DFT results

With MACE-MPA-0 (machine-learned potential), we obtain for TiTa8AlC6 in P-6m2 (remark: without LO-TO splitting) a highest phonon wavenumber at q = 0 (without LO–TO splitting) of 641 cm⁻¹.
With PBE, we obtain for HfZrSnSe6 in P3m1, no. 156 a ρ of 6.227 g/cc, an average nearest-neighbor distance of 2.768 Å, an a-axis lattice constant of 4.719 Å, a c lattice constant of 11.92 Å and an average distance from the Se site to its first coordination shell of 3.149 Å.
With HSE06@PBE, we obtain for sodium yttrium sulfide in R-3m, no. 166 a calculated bandgap of 3.42 eV. In experiments on NaYS2 (R-3m), the optical gap is 4.01 eV (at room temperature, from photoluminescence excitation spectra, on an Eu-doped single crystal).
Calculations on ZrTiSi4 in C2/m, no. 12 with PET-MAD-S 1.6 (machine-learned potential) yield a volume per atom of 15.5 Å³ per atom.
Calculations on a two-dimensional structure of Bi2Se2Te (-0.8% in-plane biaxial strain) with r²SCAN yield an electron affinity χ of 4.46 eV.
Calculations on cubic cesium lead trichloride with PW91 yield an effective mass of electrons of 0.29 mₑ.
Calculations on Pt3In3BC in Amm2 with PET-OMat-S (machine-learned potential) yield an enthalpy of formation of 0.25 eV atom⁻¹.
Calculations on K3TaO8 in I-42m, no. 121 with LDA yield a m_h* (harmonic average over directions) of 3.569 mₑ.